PtSeTe in P3m1, neutral missing selenium atom, 27 atoms/cell / DFT (PBE) / mean outward shift of the defect site's first shell of neighbours: 0.055 Å / largest shift of a host atom: 0.096 Å
melilite-type Ba2ZnGe2O7, neutral germanium self-interstitial, 24-atom supercell, referenced to the pure elements / DFT (PBEsol) / defect formation energy: 3.01 eV
CsCl-type NiAl / MEAM (force field) / volume: 11.9 Å³/atom; vs experimental value: volume 11.96 Å³/atom (diffraction)
Co in Fm-3m, silver on a lattice site, sublattice concentration 1/27 / DFT (PBE) / density of states within about 0.4 eV of the Fermi level: 1.064 states/eV per atom / spin polarisation near the Fermi level: -70.21 % / net spin moment of the cell: 43.42 μB / largest spin moment on one atom: 1.780 μB
NaSnP in P6_3mc, (11-20)-oriented surface, 9.8 Å thick layer / DFT (PBE) / electron affinity: 3.57 eV
YCu in Pm-3m, (110) surface, 9.8 Å film / r2SCAN meta-GGA / density of states within about 0.2 eV of the Fermi level: 0.824 states/eV per atom
InCu3O2 in P2, (100)-oriented surface, 4.5 Å thick layer / DFT (PBEsol) / ionization energy: 4.96 eV
BiSbSeTe2 in R3m, neutral antimony antisite on the selenium site, 35-atom supercell, referenced to the pure elements / PET-OMAD-S+D3(BJ) (machine-learned potential) / defect formation energy: 0.58 eV